PBEsol gives K4Li2AlGaP4 in I222, orthorhombic ((001) in-plane biaxial strain of +1.5%, no out-of-plane cell relaxation) a computed band-gap energy of 1.57 eV. PBEsol predicts that tungsten diphosphide in C2/m, monoclinic has a computed band-gap energy of 0.00 eV. In experiments on WP2 (Cmc21), the band gap is 0 eV (a metal, no gap). LAK gives Ta2Ti3C2N3 in P3m1, trigonal a computed band-gap energy of 0.00 eV. SCAN gives LuInSe2 in R3m, rhombohedral a computed band-gap energy of 0.78 eV.